TlHgGaF6 (space group P312), In dopant on a Tl site, 12.5% In by DFT-HSE06 => lattice constant a 5.748 Å, lattice constant c 5.833 Å, mean distance from the doped site to its 6 nearest neighbours 2.831 Å, change in volume per atom -0.247 %
Hf2Ge (space group I4/mcm), Be dopant on a Ge site, 1 in 8 by DFT-r2SCAN => lattice constant a 6.598 Å, lattice constant c 5.245 Å, mean distance from the doped site to its 10 nearest neighbours 2.732 Å, change in volume per atom -0.837 %
ordered Sn0.25Ge0.75 (space group I-42d), Sb dopant on a Sn site, 1 in 8 by DFT-r2SCAN => lattice constant a 5.939 Å, lattice constant c 11.76 Å, mean distance from the doped site to its 4 nearest neighbours 2.695 Å, change in volume per atom 0.989 %
FePtPdNi5 (space group Pmmm) by DFT-r2SCAN => lattice constant a 3.503 Å, lattice constant b 5.233 Å, lattice constant c 5.236 Å
NaSrBi (space group P-62m) by DFT-HSE06 => lattice constant a 8.393 Å, lattice constant c 4.952 Å, density 5.270 g/cm³, mean distance to the nearest neighbour 3.312 Å, shortest distance between two atoms 3.196 Å
K4AgAuP2 (space group C2/m) by DFT-r2SCAN => lattice constant a 7.601 Å, lattice constant b 9.790 Å, lattice constant c 5.999 Å
GaAlS2Se (space group Cm) by DFT-r2SCAN => lattice constant a 12.43 Å, lattice constant b 3.752 Å, lattice constant c 5.479 Å
rock-salt uranium antimonide by DFT-PBEsol => lattice constant a 6.092 Å, density 10.57 g/cm³, mean distance to the nearest neighbour 3.046 Å, shortest distance between two atoms 3.046 Å; vs experimental value: a = 6.191 Å (300 K), density = 9.98 g/cm³ (NaCl type)
K2NiF4-type strontium orthotitanate, Ta dopant on a Ti site, 1 in 9 by DFT-r2SCAN => lattice constant a 3.908 Å, lattice constant c 12.57 Å, mean distance from the doped site to its 6 nearest neighbours 1.974 Å, change in volume per atom 0.945 %
Cd6S2SeTe3 (space group P3m1) by DFT-HSE06 => lattice constant a 4.429 Å, lattice constant c 21.78 Å
TaRuPtPd (space group Pmmm) by DFT-r2SCAN => lattice constant a 3.823 Å, lattice constant b 3.877 Å, lattice constant c 4.048 Å
Ba5In4S7Te4 (space group Imm2), Tl dopant on an In site (next to 2 S), 1 in 8 by DFT-HSE06 => lattice constant a 4.398 Å, lattice constant b 39.53 Å, lattice constant c 7.436 Å, mean distance from the doped site to its 2 nearest neighbours 2.523 Å, change in volume per atom 0.247 %
BaLaNO (space group Pmc2_1) by DFT-r2SCAN => lattice constant a 4.342 Å, lattice constant b 7.519 Å, lattice constant c 5.768 Å
ordered Cs2.5K0.5Bi (space group P-6m2), Ba dopant on a K site, 1 in 4 by DFT-r2SCAN => lattice constant a 6.567 Å, lattice constant c 12.15 Å, mean distance from the doped site to its 3 nearest neighbours 3.646 Å, change in volume per atom 0.604 %
LiAlP2S6, Te substituting for P in a sheet, 1 in 8 by DFT-PBEsol => lattice constant a 6.810 Å, lattice constant b 10.45 Å, height between the outermost atoms 3.266 Å, mean distance from the doped site to its 4 nearest neighbours 2.466 Å, change in area per atom 2.473 %
Hf6BGe2 (space group P31m), Ta dopant on a Hf site (14-fold site), 1 in 18 by DFT-r2SCAN => lattice constant a 7.247 Å, lattice constant c 3.570 Å, mean distance from the doped site to its 2 nearest neighbours 2.419 Å, change in volume per atom -0.929 %